Computed values

When rhombohedral LaCoO3 is calculated with r²SCAN, the atomic volume is 11.0 Å^3/atom. As measured, LaCoO3 (Pm-3m) has a volume of 11.15 Å³/atom (diffraction).
When Hf1 Mg1 Sb1 (#139) is calculated with linear response in PBEsol, the electron-phonon coupling constant is 0.23.